Crystal; Space group; Method; Volume [Å³ per atom]; experiment
AgCuS; Cmcm; r2SCAN; 19.2; volume 18.00 Å³/atom (diffraction)
KCdAu₃(CN)₆; P312; r2SCANh; 19.9; volume 19.37 Å³/atom (100 K, diffraction)